DFT results

A sheet of GeTe was studied in HSE06@PBE, where its theoretical direct gap E<sub>g</sub>,dir equals 0.996 eV.
wurtzite MgTe (P63mc) (+2% biaxial strain in the (11-20) plane, other dimensions held) was studied in HSE03, where its theoretical direct gap E<sub>g</sub>,dir equals 2.843 eV. When unstrained MgTe (β, wurtzite, P63mc) is measured, the band gap is 3.49 eV (direct).
Within HSE06@PBE, orthorhombic ordered PbS<sub>0.5</sub>Se<sub>0.5</sub> (Pmm2, #25) is found to have a theoretical direct gap E<sub>g</sub>,dir of 0.869 eV. As measured, PbS0.5Se0.5 (alloy, Fm-3m) has a band gap of 0.33 eV (300 K).
rhombohedral InTe (R3m, #160) was studied in LDA, where its theoretical direct gap E<sub>g</sub>,dir equals 0.188 eV. Measurements on InTe (tetragonal TlSe-type, I4/mcm) find a band gap of 0.4 eV (77 K, scanning tunnelling spectroscopy).